{"formula": "Na2HgO2", "sg": "I4/mmm", "case": "-1.5% biaxial strain in the (001) plane", "xc": "PBE+D3(BJ)", "calculated energy gap [eV]": 1.69}
{"formula": "MgCu2-type SrAl2", "sg": "Fd-3m", "xc": "MS2", "calculated energy gap [eV]": 0.00}
{"formula": "ordered In0.5Al0.5P", "sg": "P3m1", "case": "using the GaAlP2 cell parameters", "xc": "HSE06@PBE", "calculated energy gap [eV]": 2.04, "expt.": "In0.5Al0.5P (zincblende random alloy, F-43m): smallest direct gap = 2.6 eV (film, low-temperature optical absorption)"}
{"formula": "α′-Ag3In", "case": "P = 2.5 GPa", "xc": "DFT (PBEsol)", "calculated energy gap [eV]": 0.00}